First-principles data

[PBEsol] LaB₆ [Pm3̄m], under uniaxial strain of -1.5% in the [001] direction: calculated VBM–CBM gap = 0.00 eV
[LDA] W₂MoN₃ [R32], ordered R32 structure with 42% unlike-atom pairs: average volume per atom = 9.9 Å3/atom
[r²SCAN+rVV10] AgCuAl2 [P-6m2], +3% biaxial strain in the (10-10) plane: average volume per atom = 15.3 Å3/atom
[PBEsol] Ba₃ZrNb₂O₉ [P4/mmm]: calculated VBM–CBM gap = 0.00 eV
[MS2] δ-HfN: density of states within about 0.2 eV of the Fermi energy = 0.296 states/eV per atom, ⟨vF⟩ = 11.14 10⁵ m/s, Voigt–Reuss–Hill shear modulus = 167.2 GPa, Young's modulus (Voigt–Reuss–Hill average) = 421.6 GPa, elastic constant C11 = 645.1 GPa, elastic constant C12 = 118.0 GPa; vs observed: shear modulus 141 GPa (isotropic average), Young's modulus 420 GPa (ceramic, 298 K, stoichiometric, porosity unknown), C11 679 GPa (295 K, neutron scattering), C12 119 GPa (295 K, neutron scattering)
[PBEsol+D3] In3Al3P2As4 [Cm], +1.6% biaxial strain in the (010) plane: hole effective mass (harmonic mean over directions) = 0.152 m₀
[PBEsol+D3(BJ)] CuSb₂GaTe₅ [P3m1]: density of states within about 0.2 eV of the Fermi energy = 0.292 states/eV per atom
[PBE+D3(BJ)] Ag3AuI4 [P3m1]: average volume per atom = 30.7 Å3/atom
[PBE] La₂WS₆ [R3̄], at a pressure of 1.5 GPa (remark: doubtful): density of states within about 0.2 eV of the Fermi energy = 0.160 states/eV per atom
[RPBE] La2LuTaO7 [Cmmm] (remark: doubtful): hole effective mass (harmonic mean over directions) = 1.491 m₀
[r²SCAN+rVV10] BN [P6̄m2], +3% isotropic strain within the (0001) plane: elastic strain energy = 51.31 meV per atom, mean in-plane stress σ∥ (positive = tensile) = 29.66 GPa
[WC] Na3AlCSe [Ima2], +2% biaxial strain in the (001) plane, other dimensions held: calculated min. direct gap = 0.824 eV